{"compound": "ZrTa2Al4", "space_group": "I4/mmm", "method": "EAM (force field)", "remark": "without LO-TO splitting", "highest Γ-point phonon frequency [cm-1]": 322}
{"compound": "Co2Ni2GeTi", "space_group": "P4mm", "method": "PBEsol", "remark": "without LO-TO splitting", "highest Γ-point phonon frequency [cm-1]": 292}
{"compound": "CrIn2SbO8", "space_group": "Cmmm", "method": "r2SCAN", "remark": "without LO-TO splitting", "highest Γ-point phonon frequency [cm-1]": 777}
{"compound": "Sc3As2S", "space_group": "Immm", "system": "at 10 gigapascals", "method": "HSE06", "remark": "without LO-TO splitting", "highest Γ-point phonon frequency [cm-1]": 337}
{"compound": "RbY2CsS4", "space_group": "P-6m2", "method": "PBEsol+SOC", "remark": "without LO-TO splitting", "highest Γ-point phonon frequency [cm-1]": 305}
{"compound": "Pb2Ge2S3Se", "space_group": "R-3m", "method": "PET-OMAD-S (machine-learned potential)", "remark": "without LO-TO splitting", "highest Γ-point phonon frequency [cm-1]": 231}
{"compound": "GeSb2Se2Te2", "space_group": "R-3m", "system": "+2% (10-10) biaxial strain", "method": "PET-OMat-S (machine-learned potential)", "remark": "without LO-TO splitting", "highest Γ-point phonon frequency [cm-1]": 171}
{"compound": "ScMgAu2", "space_group": "P4/mmm", "method": "PBEsol", "remark": "without LO-TO splitting", "highest Γ-point phonon frequency [cm-1]": 256}
{"compound": "K2TaRuO6", "space_group": "Fm-3m", "method": "MACE-MPA-0 (machine-learned potential)", "remark": "without LO-TO splitting", "highest Γ-point phonon frequency [cm-1]": 810}
{"compound": "Ru4NiPd3P4", "space_group": "P-43m", "method": "PBEsol", "remark": "without LO-TO splitting", "highest Γ-point phonon frequency [cm-1]": 425}
{"compound": "Sr3Fe2PbO9", "space_group": "P-3m1", "method": "PBEsol", "remark": "doubtful: it relaxed to a cell whose proportions differ from the given one's by over 8%; without LO-TO splitting", "highest Γ-point phonon frequency [cm-1]": 654}
{"compound": "Ge5SnS5Te", "space_group": "P3m1", "method": "HSE06", "remark": "doubtful: it relaxed to a cell whose proportions differ from the given one's by over 8%; without LO-TO splitting", "highest Γ-point phonon frequency [cm-1]": 371}
{"compound": "wolframite InTaO4", "space_group": "P2/c", "system": "+1% biaxial strain in the (001) plane", "method": "r2SCAN", "remark": "without LO-TO splitting", "highest Γ-point phonon frequency [cm-1]": 808, "experiment": "unstrained InTaO4 (P2/c): highest zone-centre phonon 829 cm⁻¹ (powder, Raman scattering)"}
{"compound": "In3Ga2P3Sb2", "space_group": "R3m", "system": "+3% axial strain along [1-100] at fixed cross-section", "method": "PBEsol", "remark": "without LO-TO splitting", "highest Γ-point phonon frequency [cm-1]": 334}
{"compound": "IrCuAl6", "space_group": "P4/mmm", "method": "PBEsol", "remark": "without LO-TO splitting", "highest Γ-point phonon frequency [cm-1]": 372}
{"compound": "Ca2CoO3", "space_group": "Immm", "method": "rigid-ion Morse (force field)", "remark": "doubtful: it relaxed to a cell whose proportions differ from the given one's by over 8%; without LO-TO splitting", "highest Γ-point phonon frequency [cm-1]": 685}
{"compound": "In2Al2NP3", "space_group": "Amm2", "system": "-4.5% (001) biaxial strain", "method": "PBEsol", "remark": "without LO-TO splitting", "highest Γ-point phonon frequency [cm-1]": 603}
{"compound": "Ca2La4CoNi3", "space_group": "Cm", "method": "r2SCAN", "remark": "without LO-TO splitting", "highest Γ-point phonon frequency [cm-1]": 170}
{"compound": "CaLaAuCu", "space_group": "Amm2", "system": "using the CaLaPdCu cell parameters", "method": "SevenNet-0 (machine-learned potential)", "remark": "without LO-TO splitting", "highest Γ-point phonon frequency [cm-1]": 149}
{"compound": "Sr2NiZnN", "space_group": "P4/mmm", "method": "MACE-MPA-0 (machine-learned potential)", "remark": "without LO-TO splitting", "highest Γ-point phonon frequency [cm-1]": 687}
{"compound": "Lu2S2Te", "space_group": "Immm", "method": "PBEsol", "remark": "without LO-TO splitting", "highest Γ-point phonon frequency [cm-1]": 318}
{"compound": "Cd4SnTe5", "space_group": "R3m", "system": "using the Cd4ZnTe5 cell parameters", "method": "MACE-MPA-0+D3(BJ) (machine-learned potential)", "remark": "without LO-TO splitting", "highest Γ-point phonon frequency [cm-1]": 175}
{"compound": "CdIn2Se4 (cadmium indium selenide)", "space_group": "I4/m", "method": "PBEsol", "remark": "without LO-TO splitting", "highest Γ-point phonon frequency [cm-1]": 232}
{"compound": "cubic titanium disulfide", "method": "r2SCAN", "remark": "without LO-TO splitting", "highest Γ-point phonon frequency [cm-1]": 386}